C6H14ClEuN10O7 (P-1): calculated and measured properties

Volume. Calculations give 9.84 Å³/atom with r2SCAN+rVV10. Experiment gives 10.43 Å³/atom (291 K, diffraction).